Computed values

MoAs₂ (Cmc2₁), at 12 gigapascals; AM05; theoretical Eg 0.00 eV [measured: MoAs2 (C2/m) at ambient pressure: band gap 0 eV (a metal, no gap)]
YB₁₂ (Fm-3m); HSE06; theoretical Eg 0.00 eV [measured: band gap 0 eV (a metal, no gap)]
BeSe2 (Pnnm), at 2 GPa; HSE06; theoretical Eg 1.01 eV
Fe5Pt3 (I4/mmm); HSE06; theoretical Eg 0.00 eV
Ti₃Ni₃Si₂Ge (P-6), fixed Ti₃Pd₃Si₂Ge cell; HSE06; theoretical Eg 0.00 eV
Ca₂MnS₃ (C2/m), at 2 gigapascals; HSE06; theoretical Eg 2.67 eV
B2 RhAl (Pm-3m), -0.75% (001) biaxial strain; LDA; theoretical Eg 0.00 eV
La₃CoAlS₇ (P6₃), ferromagnetic order; HSE06; theoretical Eg 2.10 eV
Co6LiZnGa4 (I4/mmm), -0.5% biaxial strain in the (100) plane; LDA; theoretical Eg 0.00 eV
MgB₂GeO₆ (R-3); TASK; theoretical Eg 6.44 eV
GdAlH₆ (R-3m); HSE06; theoretical Eg 2.73 eV
AlGaS₂Te (Pmm2), under +1.5% shear between [100] and [001]; SCAN0; theoretical Eg 4.08 eV
Na₂MgSnCl₆ (R3); GW (G0W0 from HSE06); theoretical Eg 5.96 eV
Ti3Ag3Au (Cmmm), -1.6% biaxial strain in the (010) plane; PBEsol; theoretical Eg 0.00 eV
LiCuSO₄ (I-4); vdW-DF; theoretical Eg 1.61 eV
MgScPt₂Ga₂ (P-3m1); SCAN; theoretical Eg 0.00 eV
In2Ga2PSb3 (P3m1), -0.8% biaxial strain in the (0001) plane; r²SCAN; theoretical Eg 0.00 eV
rock-salt GaAs (Fm-3m); HSEsol+SOC; theoretical Eg 0.00 eV [measured: GaAs (F-43m): band gap 1.43 eV (bulk)]
GaAl3P3Sb (R3m); LDA; theoretical Eg 0.51 eV
FeSi-type RuSi (P213), +2.4% uniaxial strain along [110]; GLLB-SC; theoretical Eg 0.16 eV [measured: unstrained RuSi (P213): band gap 0.26 eV (electrical transport)]
NbMoTe₄ (Amm2), ε_[100] = +0.8%, uniaxial; OFR2; theoretical Eg 0.00 eV
Ga2Al4N3P3 (P3m1); HSEsol; theoretical Eg 0.00 eV
Mg₃Y₂Co₂ (C2/m); BEEF-vdW; theoretical Eg 0.00 eV
TiSi₃O₈ (P2/m), +1.5% biaxial strain in (001), no Poisson relaxation; PBE0; theoretical Eg 3.58 eV